Computed values

monoclinic VNb (space group P2₁/m, #11)
functional: PBEsol
mean atomic volume: 15.3 Å³/atom

trigonal HfZrS₃Se (space group P3m1, #156), (0001) biaxial strain, ε = +3.6%
functional: optB88-vdW
mean atomic volume: 24.3 Å³/atom

orthorhombic Ga₂Al₂P₃As (space group Amm2, #38)
functional: GFN1-xTB (tight binding)
mean atomic volume: 22.0 Å³/atom

orthorhombic In₄BP₄As (space group Imm2, #44)
functional: SCAN
mean atomic volume: 22.8 Å³/atom

orthorhombic ZrTi₃Si₂Ge₂ (space group Pmm2, #25)
functional: PBEsol
mean atomic volume: 15.8 Å³/atom

trigonal Ga₂NP (space group P3m1, #156), (0001) biaxial strain, ε = +1%
functional: PBE
mean atomic volume: 16.4 Å³/atom

monoclinic YSc₄In₃N₈ (space group Pm, #6), (001) biaxial strain, ε = -2%
functional: MACE-MPA-0 (machine-learned potential)
mean atomic volume: 12.1 Å³/atom

orthorhombic Mn₂Fe₃Ni₇ (space group Fmmm, #69), (001) biaxial strain, ε = -0.5%
functional: MEAM (force field)
mean atomic volume: 11.4 Å³/atom

cubic MnFeTi₄O₈ (space group F-43m, #216), (001) biaxial strain, ε = -2%
functional: SevenNet-0 (machine-learned potential)
mean atomic volume: 11.2 Å³/atom

HfWMo2N4 (space group P2/m)
functional: PBE
mean atomic volume: 10.5 Å³/atom

tetragonal PbTiO₃ (lead titanium oxide) (space group I4/mcm, #140), P = 16 GPa
functional: PET-OMAD-S (machine-learned potential)
mean atomic volume: 11.2 Å³/atom
experiment: PbTiO3 (P4mm) at ambient pressure: volume 12.63 Å³/atom (diffraction)

α-Sn (space group Fd-3m)
functional: optB88-vdW
mean atomic volume: 37.6 Å³/atom
experiment: volume 34.19 Å³/atom (diffraction)

trigonal HgTiNSb (space group P3m1, #156), P = 8 GPa
functional: PBE
mean atomic volume: 20.7 Å³/atom

half-Heusler TiNiSi
functional: r2SCAN
mean atomic volume: 14.2 Å³/atom
experiment: TiNiSi (Pnma): volume 13.19 Å³/atom (diffraction)

monoclinic SnGe (space group P2/c, #13)
functional: LDA
mean atomic volume: 22.0 Å³/atom

orthorhombic LaBiAl₂O₆ (space group Imm2, #44)
functional: MACE-MPA-0 (machine-learned potential)
mean atomic volume: 11.3 Å³/atom

monoclinic In₂ScAlN₄ (space group Pm, #6), (100) biaxial strain, ε = +1%
functional: PBEsol
mean atomic volume: 14.0 Å³/atom

HfO2 (space group P6422)
functional: PBE
mean atomic volume: 24.9 Å³/atom
experiment: HfO2 (P21/c): volume 11.53 Å³/atom (diffraction)

tetragonal LiTl₃Ga₃Bi (space group P4mm, #99)
functional: WC
mean atomic volume: 24.0 Å³/atom

monoclinic Cd₆SSe₂Te₃ (space group Cm, #8), (001) biaxial strain, ε = -0.75%
functional: PET-OMAD-S (machine-learned potential)
mean atomic volume: 30.3 Å³/atom

tetragonal BaSrZr₂O₆ (space group P4/mmm, #123), ordered, space group P4/mmm, 67% unlike pairs
functional: PBE
remark: doubtful: the cells may differ in a second way, such as a distortion that only some of them made, so their differences needn't come from the stated change
mean atomic volume: 14.9 Å³/atom

Y4Sc2InGaN8 (space group Pm)
functional: PBE
mean atomic volume: 13.1 Å³/atom

trigonal HfTiMo₂CN₃ (space group P3m1, #156), +3.6% axial strain in the [1-100] direction
functional: revTPSS
mean atomic volume: 10.7 Å³/atom

monoclinic KLaZrTiO₆ (space group P2/m, #10)
functional: PBE
mean atomic volume: 13.3 Å³/atom